Computed values

- sodium silver sulfide (Na2Ag4S3) (C2/m, No. 12): PET-OMAD-S (machine-learned potential) G_VRH 12.70 GPa, Hill Young's modulus E_H 34.45 GPa, highest phonon frequency at q = 0 for the cell used in the calculation 286.0 1/cm, ν (Hill average) 0.357, longitudinal wave velocity of the polycrystalline aggregate 3.248 km/s, transverse acoustic velocity v_T in polycrystalline form 1.534 km/s
- zinc-blende InAs: LDA (remark: doubtful) G_VRH 20.45 GPa, Hill Young's modulus E_H 55.11 GPa, C11 79.58 GPa, C12 50.41 GPa, C44 25.66 GPa, ν (Hill average) 0.347; vs experimental value: shear modulus = 28 GPa, Young's modulus = 74 GPa, C11 = 83.3 GPa (cubic ZnS structure), C12 = 45.26 GPa (single crystal, 293 K), C44 = 39.59 GPa, Poisson's ratio = 0.282 (isotropic average of measured elastic constants)
- Ca4Se3S (Pm-3m): PBEsol G_VRH 36.59 GPa, Hill Young's modulus E_H 90.06 GPa, mixing enthalpy with respect to Fm-3m CaS and Fm-3m CaSe 11.74 meV atom⁻¹, ν (Hill average) 0.231, longitudinal wave velocity of the polycrystalline aggregate 5.359 km/s, transverse acoustic velocity v_T in polycrystalline form 3.171 km/s
- copper silver bromide (CuAgBr2) (P-4m2, No. 115): PET-MAD-S 1.6 (machine-learned potential) G_VRH 3.35 GPa, Hill Young's modulus E_H 9.79 GPa, ν (Hill average) 0.459, longitudinal wave velocity of the polycrystalline aggregate 2.903 km/s, transverse acoustic velocity v_T in polycrystalline form 0.798 km/s, Debye temperature (elastic) 91.37 K
- Rh-Cu-Al compound RhCuAl4 (I422, No. 97): PET-MAD-S 1.6 (machine-learned potential) G_VRH 18.33 GPa, Hill Young's modulus E_H 52.16 GPa, C11 139.6 GPa, C12 133.4 GPa, C13 82.94 GPa, C33 143.3 GPa
- CaSn3S4 (Pm-3m): PBEsol G_VRH 32.06 GPa, Hill Young's modulus E_H 81.96 GPa, C11 149.1 GPa, C12 17.82 GPa, C44 18.96 GPa, highest phonon frequency at q = 0 for the cell used in the calculation 218.2 1/cm
- calcium lead tin antimonide (Ca2Pb3SnSb2) (P-4m2, No. 115): PET-OMat-S (machine-learned potential) G_VRH 11.06 GPa, Hill Young's modulus E_H 30.21 GPa, C11 48.40 GPa, C12 31.10 GPa, C13 32.82 GPa, C33 49.06 GPa
- niobium molybdenum nitride (NbMoN2) (P-6m2, No. 187): PET-OMAD-S (machine-learned potential) G_VRH 157.8 GPa, Hill Young's modulus E_H 406.5 GPa, C11 507.2 GPa, C12 228.8 GPa, C13 219.0 GPa, C33 525.2 GPa
- diamond-cubic Ge (Fd-3m): GFN1-xTB (tight binding) G_VRH 33.23 GPa, Hill Young's modulus E_H 86.02 GPa, C11 104.7 GPa, C12 52.13 GPa, C44 38.89 GPa, ν (Hill average) 0.294; vs experimental value: shear modulus = 54.5 GPa (isotropic aggregate from single-crystal elastic data), Young's modulus = 130.3 GPa (298 K, quasi-isotropic), C11 = 129.8 GPa (single crystal, 298 K), C12 = 48.2 GPa (diamond, 298 K), C44 = 68 GPa (single crystal, 298 K, adiabatic), Poisson's ratio = 0.28
- Cd5HgSe3Te3 (Cm, No. 8): Stillinger-Weber (force field) G_VRH 22.61 GPa, Hill Young's modulus E_H 58.48 GPa, ν (Hill average) 0.293, longitudinal wave velocity of the polycrystalline aggregate 3.528 km/s, transverse acoustic velocity v_T in polycrystalline form 1.907 km/s, Debye temperature (elastic) 202.2 K
- yttrium scandium tantalum oxide (YScTa2O8) (P2, No. 3): MACE-MPA-0 (machine-learned potential) G_VRH 53.10 GPa, Hill Young's modulus E_H 141.9 GPa, highest phonon frequency at q = 0 for the cell used in the calculation 791.0 1/cm, mixing enthalpy with respect to P2/c YTaO4 and P2/c ScTaO4 14.49 meV atom⁻¹, ν (Hill average) 0.336, longitudinal wave velocity of the polycrystalline aggregate 5.608 km/s
- Ta2NbCN2 (Amm2, No. 38): PET-MAD-S 1.6 (machine-learned potential) G_VRH 162.3 GPa, Hill Young's modulus E_H 405.9 GPa
- Ca-La-In compound CaLaIn2 (I4/mmm, No. 139): PET-OMat-S (machine-learned potential) G_VRH 21.92 GPa, Hill Young's modulus E_H 55.76 GPa, C11 70.52 GPa, C12 15.20 GPa, C13 33.57 GPa, C33 62.57 GPa
- 3R-MoS2: GFN1-xTB (tight binding) (remark: doubtful: it relaxed to a cell whose proportions differ from the given one's by over 8%) G_VRH 26.23 GPa, Hill Young's modulus E_H 67.54 GPa, C11 151.2 GPa, C12 44.15 GPa, C13 12.45 GPa, C33 75.32 GPa; vs experimental value: C33 = 48.3 GPa (extrapolated to the bulk, at room temperature, by Raman spectroscopy of interlayer modes, on thin flakes of 2 to 13 layers); MoS2 (phase not stated): Young's modulus = 270 GPa (2D material)
- RuNiGe2 (P21): MACE-MPA-0 (machine-learned potential) G_VRH 61.05 GPa, Hill Young's modulus E_H 160.1 GPa
- ordered Sc0.4In0.2Al0.4N (Cm, No. 8): PET-OMAD-S+D3(BJ) (machine-learned potential) G_VRH 144.1 GPa, Hill Young's modulus E_H 349.4 GPa, ν (Hill average) 0.212, longitudinal wave velocity of the polycrystalline aggregate 8.550 km/s, transverse acoustic velocity v_T in polycrystalline form 5.166 km/s, Debye temperature (elastic) 786.3 K
- iron nickel boride (Fe7NiB4) (Amm2, No. 38): SevenNet-l3i5 (machine-learned potential) G_VRH 106.5 GPa, Hill Young's modulus E_H 275.4 GPa, highest phonon frequency at q = 0 for the cell used in the calculation 516.6 1/cm, mixing enthalpy with respect to I4/mcm Ni2B and I4/mcm Fe2B 30.5 meV atom⁻¹
- In4Te2SeS (Cm): PET-MAD-S 1.6+D3(BJ) (machine-learned potential) G_VRH 15.29 GPa, Hill Young's modulus E_H 38.77 GPa, ν (Hill average) 0.268
- YScGeSiO7 (P1, No. 1): PBEsol G_VRH 52.85 GPa, Hill Young's modulus E_H 140.3 GPa, highest phonon frequency at q = 0 for the cell used in the calculation 973.5 1/cm, mixing enthalpy with respect to Cm Sc2GeSiO7 and Cm Y2GeSiO7 -3.209 meV atom⁻¹, ν (Hill average) 0.328, longitudinal wave velocity of the polycrystalline aggregate 7.039 km/s
- Pt-Cu compound PtCu5 (P-3m1, No. 164): EAM (force field) G_VRH 41.34 GPa, Hill Young's modulus E_H 112.8 GPa, C11 210.3 GPa, C12 111.6 GPa, C13 89.97 GPa, C33 236.7 GPa
- ordered Sn0.5Si0.5O2 (C222_1, No. 20): MACE-MPA-0+D3(BJ) (machine-learned potential) G_VRH 13.53 GPa, Hill Young's modulus E_H 27.43 GPa, ν (Hill average) 0.014, longitudinal wave velocity of the polycrystalline aggregate 2.739 km/s, transverse acoustic velocity v_T in polycrystalline form 1.923 km/s, Debye temperature (elastic) 246.9 K
- Sb3AsP4 (P1, No. 1): PET-MAD-S 1.6+D3(BJ) (machine-learned potential) (remark: doubtful: it relaxed to a cell whose proportions differ from the given one's by over 8%) G_VRH 16.07 GPa, Hill Young's modulus E_H 40.33 GPa, highest phonon frequency at q = 0 for the cell used in the calculation 327.3 1/cm, mixing enthalpy with respect to Cmc21 AsP and Cmc21 SbP 5.860 meV atom⁻¹, ν (Hill average) 0.255
- SnSi2GeO8 (P-1): rigid-ion Morse (force field) G_VRH 137.9 GPa, Hill Young's modulus E_H 354.2 GPa, highest phonon frequency at q = 0 for the cell used in the calculation 971.1 1/cm, mixing enthalpy with respect to C2/m SnSi3O8 and C2/m SnGe3O8 5.588 meV atom⁻¹, ν (Hill average) 0.284, longitudinal wave velocity of the polycrystalline aggregate 9.126 km/s
- ordered Si0.125Ge0.875 (P-43m, No. 215): PBE G_VRH 45.31 GPa, Hill Young's modulus E_H 106.8 GPa, mixing energy relative to Si and Ge in the Fd-3m structure 9.302 meV atom⁻¹, Vickers hardness H_V from an empirical formula 6.842 GPa, longitudinal wave velocity of the polycrystalline aggregate 4.926 km/s, transverse acoustic velocity v_T in polycrystalline form 3.080 km/s
- ordered Sn1.5SiGe0.5C2 (P1, No. 1): PET-OMat-S+D3(BJ) (machine-learned potential) G_VRH 88.88 GPa, Hill Young's modulus E_H 217.1 GPa, highest phonon frequency at q = 0 for the cell used in the calculation 732.4 1/cm, mixing enthalpy with respect to I-4 Si5C4Ge and I-4 Sn5C4Ge 26.31 meV atom⁻¹
- cubic SnTe: PBE G_VRH 28.15 GPa, Hill Young's modulus E_H 68.86 GPa, C11 117.6 GPa, C12 3.36 GPa, C44 16.78 GPa, ν (Hill average) 0.223; vs experimental value: shear modulus = 20.8 GPa (isotropic average of measured elastic constants), Young's modulus = 51.2 GPa (ultrasonic pulse echo), C11 = 109.3 GPa (cubic, 293 K), C12 = 7.5 GPa (298 K), C44 = 11.72 GPa (298 K), Poisson's ratio = 0.3 (ultrasonic pulse echo)
- Co-Pt-Ni compound CoPtNi (P3m1, No. 156): PET-OMat-S (machine-learned potential) G_VRH 97.24 GPa, Hill Young's modulus E_H 252.4 GPa, C11 376.4 GPa, C12 149.8 GPa, C13 115.7 GPa, C33 360.3 GPa
- Zn3Ga2GeO8 (Cm, No. 8): SevenNet-0 (machine-learned potential) G_VRH 47.89 GPa, Hill Young's modulus E_H 130.5 GPa, highest phonon frequency at q = 0 for the cell used in the calculation 673.4 1/cm, ν (Hill average) 0.363, longitudinal wave velocity of the polycrystalline aggregate 6.246 km/s, transverse acoustic velocity v_T in polycrystalline form 2.898 km/s
- ordered Al0.5Ga0.5Te0.5Se0.5 (P3m1, No. 156): PET-OMat-S+D3(BJ) (machine-learned potential) G_VRH 16.75 GPa, Hill Young's modulus E_H 41.81 GPa, highest phonon frequency at q = 0 for the cell used in the calculation 398.4 1/cm, mixing enthalpy with respect to P-6m2 Ga2TeSe and P-6m2 Al2TeSe -10.49 meV atom⁻¹
- ordered Na0.25Li0.75CuO (Imm2, No. 44): MACE-MPA-0 (machine-learned potential) G_VRH 27.78 GPa, Hill Young's modulus E_H 71.74 GPa, highest phonon frequency at q = 0 for the cell used in the calculation 609.4 1/cm, mixing enthalpy with respect to I4/mmm LiCuO and I4/mmm NaCuO 43.31 meV atom⁻¹, ν (Hill average) 0.291, longitudinal wave velocity of the polycrystalline aggregate 4.964 km/s
- Al4PAs2Sb (P-42m): PET-OMat-S (machine-learned potential) G_VRH 36.47 GPa, Hill Young's modulus E_H 91.97 GPa, C11 96.97 GPa, C12 46.89 GPa, C13 47.81 GPa, C33 98.01 GPa
- Ge7Si5 (Cm): SevenNet-0 (machine-learned potential) G_VRH 29.99 GPa, Hill Young's modulus E_H 78.26 GPa, ν (Hill average) 0.305, Vickers hardness H_V from an empirical formula 4.529 GPa